Simulation summary

| Formula | Symmetry | Case | Theory | Remark | Result | observed |
|---|---|---|---|---|---|---|
| NbO$_4$Sb | #33 | - | GGA-PBEsol | - | calculated least direct gap 2.72 eV | band gap 3.12 eV (powder) |
| trigonal strontium digermanide | - | - | r2SCAN-L | - | formation energy -0.54 eV/atom | - |
| CeSn3 | Pm-3m | - | optB86b-vdW | - | spin moment of Ce 0.70 μB | - |
| Br$_6$TeTl$_2$ | #128 | - | r2SCAN+rVV10 | - | calculated band gap 2.21 eV | optical gap 2.06 eV (optical) |
| CeNaP$_2$Se$_6$ | #14 | - | SCAN | - | lattice constant a 12.240 Å; lattice constant b 7.702 Å; lattice constant c 11.776 Å; cell angle β 111.94 degrees | - |
| lacunar spinel AlS$_8$V$_4$ | #216 | - | HSE06+D3 | - | calculated band gap 1.27 eV | - |
| MgTa$_2$O$_6$ (magnesium tantalate) | #136 | - | r2SCAN0 | - | calculated least direct gap 5.63 eV | optical gap 4.28 eV (at an unstated temperature, from the absorption edge in transmission, on a single crystal) |
| double perovskite cesium sodium iron chloride | #225 | - | PBE+U | - | highest phonon at Γ with LO-TO splitting 274 cm⁻¹ | - |
| pyrite cobalt disulfide | - | - | vdW-DF2 | - | isotropic shear modulus 41.4 GPa; isotropic Young's modulus 107 GPa; isotropic Poisson's ratio 0.296; elastic constant C11 124 GPa; elastic constant C12 69.5 GPa; elastic constant C13 69.5 GPa | - |
| U3Si | I4/mcm | - | rev-vdW-DF2 | - | lattice constant a 5.980 Å; lattice constant c 8.520 Å | a = 6.017, c = 8.679 Å (body-centered tetragonal, X-ray diffraction) |
| BaMnF$_4$ (barium manganese fluoride) | #36 | - | vdW-DF-cx | - | formation energy -3.17 eV/atom | - |
| Sr-åkermanite (strontium magnesium disilicate) | - | geometry optimized with r2SCAN | LC-ωPBE | - | calculated band gap 11.84 eV | optical gap 7.29 eV (powder, 10 K, host exciton peak in synchrotron VUV excitation spectrum) |
| Sr$_2$YTaO$_6$ (strontium yttrium tantalate) | #14 | - | HSE06, corrected for spin-orbit coupling | - | formation energy -3.28 eV/atom | - |
| Co$_2$GaTi | #225 | - | revPBE | - | volume 12.6 Å³/atom | volume 12.50 Å³/atom (diffraction) |
| β-uranium trioxide | - | - | revPBE | it relaxed far from the starting structure | formation energy -2.86 eV/atom | formation enthalpy -1220 kJ/mol, or -3.161 eV/atom (β) |
| columbite nickel niobate | - | - | r2SCAN+D3 | - | lattice constant a 13.998 Å; lattice constant b 5.665 Å; lattice constant c 5.001 Å | a = 14.023, b = 5.677, c = 5.018 Å (columbite, orthorhombic, 300 K, Pbcn setting, powder XRD, on the paper's own axes) |